According to DFT (PBEsol), tetragonal Cs2SrV4O12 (P4/mmm, no. 123) (at 3 gigapascals) has a theoretical band gap of 2.62 eV.
At the DFT (PBEsol) level, rutile MoO2 (P42/mnm, no. 136) (uniaxially strained by +3.6% along [001]) shows a theoretical band gap of 0.00 eV.
According to DFT (PBEsol), zircon-type ScAsO4 has a theoretical band gap of 3.63 eV.
According to DFT (LDA), SnC2O6 (C222) has a theoretical band gap of 2.29 eV.
According to WC, trigonal YScInN3 (P3m1, no. 156) (-1.6% (10-10) biaxial strain) has a theoretical band gap of 1.08 eV.
According to revTPSS, monoclinic PtNi4Zn5 (C2/m, no. 12) (uniaxially strained by +3% along [100]) has a theoretical band gap of 0.00 eV.
According to PBE0@PBE, 2H-GaP (+2.4% [11-20] uniaxial strain, lateral dimensions fixed) has a theoretical band gap of 2.54 eV. Experiment gives GaP (wurtzite, P63mc) a band gap of 2.13 eV (nanostructure, 4 K).
According to GFN1-xTB (tight binding), tetragonal Ag2HgI4 (-1.2% (001) biaxial strain) has a theoretical band gap of 3.27 eV. In the lab, Ag2HgI4 (I-4) shows a band gap of 2.45 eV (nanostructure, diffuse reflectance).